Calculated properties

Calculations on Ti₂WNi (space group P4/mmm, tetragonal) with GGA-PBEsol yield an atomic volume of 14 A^3/atom.
With AM05, we obtain for a silicon-for-germanium substitution (site 2 of 3) in ordered Sn₀.₄Ge₀.₆ (space group C2/m, monoclinic) (1 out of 18) (remark: doubtful: it includes the strain energy of another functional's geometry) a substitutional energy of 0.2 eV.
Calculations on the (110) surface of Hf₃Se (space group Cmcm, orthorhombic) (slab thickness = 10.1 Å) with r²SCAN yield a vacuum work function of 3.6 eV.
With SevenNet-l3i5+D3(BJ) (machine-learned potential), we obtain for a tellurium-for-selenium substitution (next to 3 Zr) in ZrSn₃S₆Se₂ (space group P3m1, trigonal) (1 out of 6) a substitutional energy of 0.7 eV.
With GGA-PBEsol, we obtain for a bromine-for-tellurium substitution (site 2 of 5) in Pb₅Cd₂Se₂Te₅ (space group Cm, monoclinic) (1 out of 15) a lattice constant a of 7.640 Å, a b of 4.383 Å, a cell length c of 25.28 Å, a mean dopant-site bond length (CN = 6) of 3.214 Å and a relative change in volume per atom of 0.192 %.
Calculations on a neutral indium-on-antimony antisite defect (site 3 of 3) in In₃AlAsSb₃ (space group P3m1, trigonal) (supercell of 32 atoms) with HISS yield a DOS within ~0.4 eV of EF of 0.098 states/eV per atom.
Calculations on the (010) surface of CoCu₂Al (space group C2/m, monoclinic) (slab thickness = 5.4 Å) with HSE (remark: doubtful: it includes the strain energy of another functional's geometry) yield a surface energy γ of 1.6 J/m2.
Calculations on the (100) surface of Pd₃Se (space group Cmcm, orthorhombic) (slab thickness = 7.7 Å) with r²SCAN yield a DOS within ~0.2 eV of EF of 0.523 states/eV per atom.
Calculations on a gold-for-silver substitution (13-fold site) in AgCu₂ (space group C2/m, monoclinic) (1 out of 12) with r²SCAN (remark: doubtful: it relaxed to a cell whose proportions differ from the given one's by over 8%) yield a substitutional energy of -0.4 eV.
With HSE, we obtain for Se substituting for O in rutile SnO2 (space group P42/mnm) (6.25% Se) a lattice constant a of 4.867 Å, a cell length c of 3.231 Å, a mean dopant-site bond length (CN = 3) of 2.448 Å and a relative change in volume per atom of 6.051 %.
With r²SCAN, we obtain for In₂Ga₂P₃As (space group Amm2, orthorhombic) a lattice constant a of 4.047 Å, a b of 8.064 Å and a cell length c of 11.54 Å.
Calculations on a neutral scandium-on-palladium antisite defect in Heusler ScPd₂Pb (32-site supercell, all Δμ = 0 relative to the elemental phases) with r²SCAN yield a defect formation energy of 0.8 eV.
Measurements on Pt3Sn (Pm-3m) find a formation enthalpy of -200 kJ/mol (give or take 0.022, at 298 K, by direct calorimetry). Calculations on L12 Pt₃Sn (space group Pm3̄m, cubic) with r2SCAN+SOC yield a formation energy of -0.3 eV/atom.
Calculations on Rb₂BaCd₂Se₃S (space group Cm, monoclinic) with r²SCAN yield a calculated band gap of 1.8 eV.
With GGA-PBEsol, we obtain for the (311) surface of Sc₃Ga (space group Pm3̄m, cubic) (slab thickness = 7.8 Å) a vacuum work function of 3.4 eV.
With r2SCAN+D3(BJ)-ATM+SOC, we obtain for La₂GaN₃ (space group C2/c, monoclinic) a calculated band gap of 2.1 eV.
With DFT-LDA, we obtain for Ti₃Pt₂PdZn₂Al (space group Amm2, orthorhombic) (remark: doubtful: it includes the strain energy of another functional's geometry) a formation energy of -0.8 eV/atom.
Calculations on the (010) surface of Al₂Cu (space group P2₁/m, monoclinic) (slab thickness = 7.0 Å) with BEEF-vdW (remark: doubtful: it includes the strain energy of another functional's geometry) yield a surface energy γ of 1.1 J/m2.
With GGA-PBEsol, we obtain for the (010) surface of CoAl₂Si₂ (space group C2/m, monoclinic) (slab thickness = 3.7 Å) a vacuum work function of 4.6 eV.
Calculations on the (101̄0) surface of WRh₃ (space group P6₃/mmc, hexagonal) (slab thickness = 14.1 Å) with PET-OMAD-S (machine-learned potential) yield a surface energy γ of 2.6 J/m2.
Calculations on Zr₃VSe₈ (space group R3̄m, rhombohedral) with HSE06+D3(BJ) (remark: doubtful: the run may have ended in a false, metastable or unconverged electronic or spin state) yield a calculated band gap of 0.0 eV.
Calculations on Cu substituting for Ag in Ag2HgSnSe2Te2 (space group C2) (1 in 8) with r²SCAN yield a lattice constant a of 13.90 Å, a b of 6.244 Å, a cell length c of 6.235 Å, a mean dopant-site bond length (CN = 4) of 2.507 Å and a relative change in volume per atom of -1.581 %.
With r²SCAN, we obtain for the (11-20) surface of InAu2Sb (space group R-3m) (8.3 Å film) a vacuum work function of 4.6 eV.
With SevenNet-l3i5+D3(BJ) (machine-learned potential), we obtain for MgSn₄ZnO₆ (space group Cm, monoclinic) a formation energy of -1.4 eV/atom.
With HSE, we obtain for a neutral gallium vacancy defect in MgZn₆Ga₂ (space group Immm, orthorhombic) (27-site supercell, all Δμ = 0 relative to the elemental phases) (remark: doubtful: it includes the strain energy of another functional's geometry) a defect formation energy of -0.1 eV.
Calculations on Pt₄CuAl₃ (space group Fmmm, orthorhombic) with DFT-LDA (remark: doubtful: it includes the strain energy of another functional's geometry) yield a formation energy of -0.9 eV/atom.
Calculations on the (100) surface of Pr₂CuO₄ (space group I4/mmm, tetragonal) (slab thickness = 5.9 Å) with GGA-PBEsol yield a DOS within ~0.2 eV of EF of 1.917 states/eV per atom, a degree of spin polarisation around EF of 90.99 % and a maximum site-projected spin moment of 1.682 μ_B.
Calculations on the (0001) surface of Co2Si3 (space group P-3m1) (9.3 Å film) with GGA-PBEsol (remark: doubtful: a missing or small moment may come from starting with too little spin, or none) yield a vacuum work function of 4.7 eV.
With HSE, we obtain for a (010) film of La₃Pd₃Ge (film thickness ~9 Å, plane indexed on the ordered lattice, Sc replacing the outermost La atoms) a vacuum work function of 3.5 eV.
With r2SCAN+rVV10, we obtain for a neutral Sn vacancy in Ni2ZrSnO6 (space group R3) (40-atom cell) (remark: not the ground state) a total spin moment per cell of 12 μ_B and a maximum site-projected spin moment of 1.635 μ_B.
Calculations on neutral interstitial tellurium in La₃Bi₂Te (space group Immm, orthorhombic) (supercell of 30 atoms) with HSE yield a DOS within ~0.4 eV of EF of 0.269 states/eV per atom.
Calculations on Rh₄Co (space group R3̄m, rhombohedral) with DFT-LDA yield a calculated band gap of 0.0 eV.